Calculated properties

With r2SCAN, we obtain for Li4TiTcO6 [C2/m] a mean atomic volume of 8.7 Å³/atom.

Calculations on NaN3 [Pnnm, no. 58] with HSE06 yield a mean atomic volume of 14.4 Å³/atom.

In experiments on Sb2O3 (Fd-3m), the volume is 17.34 Å³/atom (diffraction). With r2SCAN, we obtain for Sb2O3 [P2_1/c, no. 14] a mean atomic volume of 18.9 Å³/atom.

Calculations on LiMg2Si [Fm-3m] with HSE06 yield a mean atomic volume of 17.9 Å³/atom.

Calculations on Cs14Cu11O13 [C2] with r2SCAN yield a mean atomic volume of 26.8 Å³/atom.

With r²SCAN+U, we obtain for Cs2MnVF6 [P-6m2, no. 187] a mean atomic volume of 17.1 Å³/atom.

As measured, Na2NiO2 (Cmc21) has a volume of 11.84 Å³/atom (diffraction). With r²SCAN+rVV10, we obtain for Na2NiO2 [Immm, no. 71] (no spin) a mean atomic volume of 11.2 Å³/atom.

Calculations on K2NaAlSb2 [Ibam] with PBE yield a mean atomic volume of 33.3 Å³/atom.